DFT results

## BaCaGe3 (Cmcm)
r2SCAN meta-GGA results
volume: 27.3 A^3/atom

## NaC<sub>2</sub>N<sub>3</sub> (P2<sub>1</sub>/c)
r2SCAN meta-GGA results
volume: 12.4 A^3/atom
experiment: volume = 12.49 Å³/atom (295 K, diffraction)